DFT results

[PBEsol] dicobalt boride (Co₂B) in No. 140, under uniaxial strain of +1% in the [110] direction: V/N = 8 Å^3/atom [measured: unstrained Co2B (I4/mcm): volume = 8.85 Å³/atom (diffraction)]
[r2SCAN+D3(BJ)] C₆H₄BCl₃N₂Se in No. 12: a-axis lattice constant = 15.19 Å, lattice parameter b = 7.212 Å, length of lattice vector c = 9.993 Å, calculated density = 2.068 g/cm³, mean nearest-neighbor separation = 1.345 Å, interaxial angle β in the conventional cell = 118.2 deg [measured: a = 15.302, b = 7.259, c = 10.037 Å (single crystal, single-crystal X-ray diffraction, on the paper's own axes)]